At the MACE-MPA-0 (machine-learned potential) level, stishovite (silicon dioxide) (P42/mnm, #136) (uniaxial strain ∥ [110]: +2.4%) shows a volume of 8.3 Å³/atom. Experiment gives unstrained SiO2 (P42/mnm) a volume of 7.75 Å³/atom (diffraction).

At the SevenNet-l3i5 (machine-learned potential) level, intermetallic CoNiCu (Imm2, #44) ((100) biaxial strain, ε = +1.5%) shows a volume of 11.1 Å³/atom.

According to r2SCAN, As8 Hf3 Si3 (Imm2, #44) has a volume of 22.2 Å³/atom.

According to PBEsol+U, rock-salt magnesia has a volume of 9.5 Å³/atom. Measurements on MgO (Fm-3m) find a volume of 9.34 Å³/atom (300 K, diffraction).

According to PBE+D3(BJ), the tantalum molybdenum selenide TaMoSe4 (P-6m2, #187) (uniaxial strain ∥ [1-100]: -1.2%) has a volume of 20.4 Å³/atom.

According to PBEsol, YSc2In3N6 (P3m1) has a volume of 12.4 Å³/atom.

At the PET-MAD-S 1.6 (machine-learned potential) level, CsCl-type AuLi (Pm-3m) shows a volume of 15.0 Å³/atom.

According to PBEsol, double perovskite cesium sodium yttrium chloride has a volume of 30.1 Å³/atom. In the lab, it shows a volume of 30.97 Å³/atom (diffraction).

At the LDA level, AuI (gold monoiodide) (P63mc, #186) shows a volume of 31.9 Å³/atom. Experimentally, AuI (P42/ncm) has a volume of 32.48 Å³/atom (diffraction).

According to PET-OMat-S (machine-learned potential), intermetallic Fe3CoPdNi7 (Pmm2, #25) has a volume of 11.4 Å³/atom.

At the PBE level, the indium gallium aluminum antimonide In3GaAlSb5 (Cm, #8) ((100) biaxial strain, ε = -3%) shows a volume of 32.5 Å³/atom.

According to EAM (force field), intermetallic PtCuAl2 (P4mm, #99) (remark: doubtful: it relaxed to a cell whose proportions differ from the given one's by over 8%) has a volume of 14.5 Å³/atom.

At the r²SCAN+D3(BJ) level, 1T-HfTe2 (P-3m1) shows a volume of 30.7 Å³/atom.

According to r2SCAN, RuPt (P-6m2) (at 2 GPa) has a volume of 14.4 Å³/atom.

At the Vashishta (force field) level, 3C-silicon carbide (F-43m, #216) ((110) biaxial strain, ε = +3%) shows a volume of 10.8 Å³/atom. In the lab, unstrained SiC (F-43m) shows a volume of 10.35 Å³/atom (diffraction).

According to PBE, rock-salt YbSe (Fm-3m) has a volume of 25.2 Å³/atom. Experiment gives it a volume of 26.09 Å³/atom (diffraction).

At the PBEsol level, As1 Ga1 In1 N1 (R3m, #160) shows a volume of 19.0 Å³/atom.

At the PET-OMat-S (machine-learned potential) level, the rhodium boride Rh5B4 (P63/mmc, #194) (pressurized to 6 GPa) shows a volume of 10.7 Å³/atom. Measurements on Rh5B4 (P63/mmc) at ambient pressure find a volume of 10.72 Å³/atom (diffraction).

At the PBE+D3(BJ) level, the tantalum vanadium molybdenum oxide TaVMo2O11 (R3m, #160) shows a volume of 14.9 Å³/atom.

At the PBE level, hexagonal tungsten disilicide ((0001) biaxial strain, ε = -4.5%) shows a volume of 12.8 Å³/atom. Experiment gives unstrained WSi2 (I4/mmm) a volume of 13.48 Å³/atom (diffraction).

According to SevenNet-0 (machine-learned potential), the strontium zirconium osmium oxide Sr3ZrOsO7 (I4mm, #107) has a volume of 14.7 Å³/atom.

According to PBE+D3(BJ), 3R-molybdenum disulphide has a volume of 17.2 Å³/atom. Experimentally, it has a volume of 17.61 Å³/atom (diffraction).

At the optB88-vdW level, SnPtS4 (C2/m) (+1.5% biaxial strain in the (001) plane) shows a volume of 22.2 Å³/atom.

According to MACE-MPA-0 (machine-learned potential), WN (P63mc) has a volume of 12.0 Å³/atom. In experiments on WN (P-6m2), the volume is 10.23 Å³/atom (diffraction).

At the optB86b-vdW level, LaIr3Ge2 (P6/mmm) shows a volume of 17.8 Å³/atom.

At the PET-OMAD-S (machine-learned potential) level, the indium gallium aluminum phosphide In3Ga2AlP6 (Cm, #8) shows a volume of 22.7 Å³/atom.

At the r2SCAN level, the cadmium mercury zinc sulfide CdHgZn2S4 (Cm, #8) ((010) biaxial strain, ε = -2.4%) shows a volume of 22.0 Å³/atom.

According to PET-MAD-S 1.6 (machine-learned potential), the hafnium niobium germanide HfNbGe4 (F222, #22) ((001) biaxial strain, ε = +1.5%) has a volume of 17.2 Å³/atom.

According to PBEsol, O4 Si1 Zr1 (P-4m2, #115) (pressurized to 3 GPa) has a volume of 9.8 Å³/atom. When O4 Si1 Zr1 (I41/amd) at ambient pressure is measured, the volume is 10.94 Å³/atom (diffraction).

According to LDA, Al2 P1 Sb1 (R3m, #160) has a volume of 24.3 Å³/atom.

At the PBE level, intermetallic PdAu3Sn2 (C2/m, #12) shows a volume of 21.0 Å³/atom.

At the PBE+U level, the potassium cobalt zirconium oxide K2Co2ZrO6 (C2/m, #12) shows a volume of 16.2 Å³/atom.